DFT results

## Cs2SnAs2 [No. 72]
DFT-HSE06 results
theoretical E_gap: 1.57 eV

## Li2CrH7 [No. 139]
DFT-HSE06 results
theoretical E_gap: 1.94 eV

## AlTiTaO6 [P42nm]
DFT-HSE06 results
theoretical E_gap: 3.74 eV

## zinc blende CuI
r2SCAN+D3 results
theoretical E_gap: 1.73 eV
experimental value: band gap = 3.12 eV (γ, zincblende, direct)

## Rb3LaF6 [No. 146]
GW (G0W0 from r2SCAN) results
theoretical E_gap: 9.93 eV

## LaAuO2(SeO4) [No. 2]
an optimally tuned hybrid with spin-orbit coupling results
theoretical E_gap: 4.09 eV

## Pd2PtS6 [No. 14]
DFT-HSE06 results
theoretical E_gap: 1.75 eV

## RbAgHgTe2 [I-4m2]
DD-r2SCANH with spin-orbit coupling results
theoretical E_gap: 0.90 eV

## InTaF6 [R-3]
DFT-r2SCAN results
theoretical E_gap: 3.96 eV

## TlBa3InO5Cl2 [No. 107]
DFT-r2SCAN results
theoretical E_gap: 0.12 eV

## BaTeSe [No. 46]
DFT-HSE06 results
theoretical E_gap: 1.30 eV

## NaPrPb6 [No. 194]
DFT-r2SCAN results
remark: 4f levels left out
theoretical E_gap: 0.00 eV

## CsIn2SbO6 [No. 12]
DFT-HSE06 results
theoretical E_gap: 4.01 eV

## Mg(SO3F)2·H2O [No. 13]
HSE06+D3 results
theoretical E_gap: 7.85 eV

## HgCdO2 [No. 63]
DFT-HSE06 results
theoretical E_gap: 1.71 eV

## Cu3ScSe3 [No. 148]
DFT-HSE06 results
theoretical E_gap: 1.68 eV

## NaBH4 [R3m]
DFT-HSE06 results
theoretical E_gap: 7.89 eV

## W3Te2S15 [No. 1]
r2SCAN+rVV10 results
theoretical E_gap: 1.05 eV

## RbCdIn2P3 [P63/mmc]
DFT-HSE06 results
theoretical E_gap: 0.59 eV

## LiMn2AsO6 [No. 146]
r2SCAN+U results
theoretical E_gap: 1.54 eV

## NiMn(CN)4 [No. 71]
DFT-r2SCAN results
theoretical E_gap: 1.43 eV

## Y2CoGa8 [No. 123]
DFT-r2SCAN results
theoretical E_gap: 0.00 eV

## Ba7O2(O2)5 [No. 107]
DFT-HSE06 results
theoretical E_gap: 2.15 eV

## K2PdCl4 [No. 123]
HSEsol results
theoretical E_gap: 3.21 eV
experimental value: optical gap = 1.83 eV (single crystal, 8 K, optical absorption)

## NbB4N4 [No. 156]
DFT-PBE results
theoretical E_gap: 0.00 eV

## FeF3 [No. 191]
r2SCAN+U results
theoretical E_gap: 3.76 eV

## CsSrBr3 [No. 74]
HSEsol results
theoretical E_gap: 5.55 eV

## AsCl3 [No. 19]
DFT-HSE06 results
theoretical E_gap: 4.95 eV

## WMoOBr3Cl4 [No. 1]
r2SCAN+rVV10 results
theoretical E_gap: 0.63 eV

## Ca7La [No. 229]
DFT-r2SCAN results
theoretical E_gap: 0.00 eV

## MnUTiO6 [P312]
r2SCAN+U results
theoretical E_gap: 0.74 eV

## Ag2BaZrS4 [No. 121]
DFT-HSE06 results
theoretical E_gap: 1.76 eV